We ran PBE on ScTiRe2 in Fm-3m and found that its magnetic moment is 0.00 Bohr magnetons per atom. We ran HSE06+D3 on KTaTe<sub>2</sub> in P-6m2, #187 and found that its calculated smallest valence-to-conduction band separation at the same k-point is 1.29 eV, its density ρ is 7.66 g/cm³ and its decomposition energy ΔE<sub>d</sub> (compound minus competing phases) is 20 meV atom⁻¹. We ran G0W0 from r2SCAN on BeCsI<sub>3</sub> in Immm, #71 (start: r²SCAN) and found that its min. E<sub>g</sub>^dir (G0W0, r2SCAN start) is 6.37 eV and its E<sub>g</sub>,dir − E<sub>g</sub> (G0W0 on r2SCAN) is 0.00 eV. When Ni<sub>2</sub>Si<sub>2</sub>Zr in I4/mmm, #139 is calculated with r2SCAN, from the Fermi surface, the direction-averaged plasma frequency is 5.37 eV. When Hf2InC MAX phase in P63/mmc is calculated with isotropic Eliashberg theory in PBEsol, the superconducting T<sub>c</sub> within the isotropic approximation to Eliashberg theory is 0.0 K. We ran PBEsol with the coupling to phonons on La<sub>3</sub>Sc in Pm-3m, #221 and found that its Sommerfeld constant γ is 24.78 mJ/(mol K²). When BrH<sub>4</sub>Li<sub>3</sub>N<sub>2</sub> in Immm, #71 is calculated with r2SCAN, the calculated smallest valence-to-conduction band separation at the same k-point is 3.64 eV. Experimentally, BiF3 (Fm-3m) has a volume of 12.09 Å³/atom (295 K, diffraction). We ran r2SCAN on BiF<sub>3</sub> in Pmmn, #59 and found that its mean atomic volume is 12.6 Å3/atom. When NaMnP in P4/nmm is calculated with HSE06, the calculated band gap is 1.65 eV. When FLi (rocksalt, Fm-3m) is measured, the electronic permittivity is 1.92 (long-wavelength electronic). When FLi in P6<sub>3</sub>/mmc, #194 is calculated with r2SCAN, the ε<sub>∞</sub> is 1.99, the lowest optical phonon frequency is -12 cm⁻¹, the highest Γ-point phonon frequency including LO–TO splitting is 660 cm⁻¹ and the inverse effective dielectric constant (1/ε<sub>∞</sub> − 1/ε_0) is 0.395. We ran r2SCAN on Na5Ir2(HF2)F10 in P-1 and found that its formation enthalpy is -2.28 eV per atom. We ran r2SCAN on RbHgF3 in P21 and found that its magnetic moment is 0.00 Bohr magnetons per atom.